At the r²SCAN level, a (1 0 0)-oriented surface of In₂AlAs₂Sb (Imm2) (4.3 Å film) shows an ionization energy of 5.33 eV. According to PBEsol, a (101̄0)-cut slab of La (about 10 Å thick) has a work function of 3.12 eV. At the SevenNet-l3i5+D3(BJ) (machine-learned potential) level, a neutral N vacancy defect (next to 1 Si) in ZnSiN₂ (R3m) (28-atom cell, from the pure elements) shows a defect formation energy of 1.60 eV. According to PBE, AlIn₂B₃N₆ (Cm) (remark: doubtful: it includes the strain energy of another functional's geometry) has an energy of mixing from AlBN2 and InBN2 in the Cm structure of 8.505 meV/atom. At the PET-OMAD-S (machine-learned potential) level, In₃AlGa₂Sb₆ (C2) shows a longitudinal speed of sound in a polycrystal of 3.692 km/s, a transverse speed of sound in a polycrystal of 2.057 km/s and an elastic Debye temperature of 215.7 K. At the PBE level, a neutral Ge vacancy defect (site 1 of 5) in Ge₅Si₉ (P1) (28-atom cell, Ge-rich) shows a defect formation energy of 3.33 eV. At the LDA level, a 2D form of WSe₂ shows a lattice constant a of 3.254 Å and a height between the outermost atoms of 3.341 Å. At the PBEsol level, Ruddlesden-Popper Ba2ZrO4 (I4/mmm) shows a lattice constant a of 4.175 Å, a lattice constant c of 13.39 Å, a density of 6.117 g/cm³, a mean distance to the nearest neighbour of 2.245 Å and a shortest distance between two atoms of 2.088 Å. As measured, it has a = 4.205, c = 13.587 Å (diffraction). According to PBE, a neutral Ge self-interstitial in Ge₃N₄ (I4̄3d) (28-atom cell, N-rich) (remark: doubtful: it includes the strain energy of another functional's geometry) has a defect formation energy of 7.98 eV. At the LAK level, S on the N site (site 2 of 4) in Ti₄V₃MoN₄ (Pmm2) (25% S) shows a density of states within about 0.4 eV of the Fermi level of 0.709 states/eV per atom. At the GLLB-SC level, a sheet of MgZnBr4 (C2/m) (1 layer) shows a theoretical smallest direct gap of 5.649 eV. At the PBE level, AgCl (Immm) (under +3% of biaxial strain in the (110) plane) shows a lattice constant a of 3.798 Å, a lattice constant b of 4.083 Å and a lattice constant c of 5.774 Å. At the PBE level, a (0 1 0)-oriented surface of ZrSiC₂ (Pmc2₁) (12.5 Å film) (remark: doubtful: the average over energy may be far from the value at the Fermi level itself, and can even change the other way) shows a density of states within about 0.2 eV of the Fermi level of 0.044 states/eV per atom. According to HSE06@PBE, a sheet of Sb2Se3 (Pnma) (1 layer) has an electron affinity of 4.12 eV. Measurements on Sb2Se3 (Pnma) find an electron affinity of 4.15 eV. At the PBE+D3(BJ) level, a sheet of 4H-SnS2 (P63mc) (4 layers) shows a mean distance to the nearest neighbour of 2.582 Å, a height between the outermost atoms of 20.50 Å and a mean spacing of the layers of 5.847 Å. According to PBE, a (112̄0)-oriented surface of Si₂GeSn (P3m1) (8.2 Å film, hydrogen-capped) has an electron affinity of 3.46 eV. According to PBEsol, As on the Si site (site 1 of 4) in TiPt₃Si₄ (Pm) (1 in 16) has a density of states within about 0.4 eV of the Fermi level of 0.502 states/eV per atom. At the HSE06@PBE level, the (11-20) surface of CdZnSeTe (P3m1) (4.3 Å film) shows a theoretical smallest direct gap of 3.216 eV. According to PBE, Sc on the In site (site 1 of 3) in In₃AlN₄ (R3m) (1 in 12) has a lattice constant a of 3.442 Å, a lattice constant c of 34.12 Å, a mean distance from the doped site to its 4 nearest neighbours of 2.094 Å and a change in volume per atom of -0.623 %. At the PBE+D3(BJ) level, a 2D form of HfSnS₂Se₂ (Pm) (1 layer) (remark: doubtful) shows a work function of 5.82 eV. According to HSE06@PBE, a 2D form of Sn₂GeSe₆ (P3̄1m) (2 layers) has an ionization energy of 6.28 eV. According to r²SCAN, a (101̄0)-cut slab of Ag₃In (about 8 Å thick, with Au for the outermost In) has a work function of 4.52 eV. At the PBE level, HfSi4C5 (Imm2) shows a lattice constant a of 3.171 Å, a lattice constant b of 16.25 Å, a lattice constant c of 4.461 Å, a density of 5.071 g/cm³, a mean distance to the nearest neighbour of 1.918 Å and a mean distance from Hf to its 4 nearest neighbours of 2.147 Å. At the r²SCAN level, a (0 0 1)-oriented surface of Fe₂CoPt (Cmcm) (8.1 Å film) (remark: doubtful: it includes the strain energy of another functional's geometry) shows a surface energy of 1.75 J/m2. At the r2SCAN+rVV10 level, a (1 1 0)-oriented surface of WCoCuAl (P4mm) (7.9 Å film) shows a density of states within about 0.2 eV of the Fermi level of 0.576 states/eV per atom, a spin polarisation near the Fermi level of -22.69 % and a largest spin moment on one atom of 1.594 μB. According to PBE, a (112̄0)-oriented surface of Sr₂Cl₂BrI (R3m) (7.2 Å film) has a theoretical band gap of 3.66 eV. At the PET-MAD-S 1.6 (machine-learned potential) level, a neutral Ga vacancy defect (next to 4 P) in In₂Ga₄P₃Sb₃ (Pmm2) (24-atom cell, from the pure elements) shows a defect formation energy of 3.64 eV. According to LDA, MgZn2-type ZrRe₂ (remark: doubtful: the average over energy may be far from the value at the Fermi level itself, and can even change the other way) has a density of states within about 0.4 eV of the Fermi level of 0.945 states/eV per atom. According to PBEsol, GaAlIn₂O₆ (Pm) has an energy of formation of -1.95 eV/atom. According to PBE+D3(BJ), S substituting for Se in BiSb3SeTe5 (R3m) (1 in 4) has a lattice constant a of 4.256 Å, a lattice constant c of 59.21 Å, a mean distance from the doped site to its 3 nearest neighbours of 2.778 Å and a change in volume per atom of -0.416 %. At the GLLB-SC level, SnCSi₂₂ (Amm2) shows a mean electron mass of 0.28 m_e. At the PET-OMat-S (machine-learned potential) level, a (0 1 0)-oriented surface of TiTaAl₄ (Amm2) (9.7 Å film) shows a surface energy of 1.75 J/m2.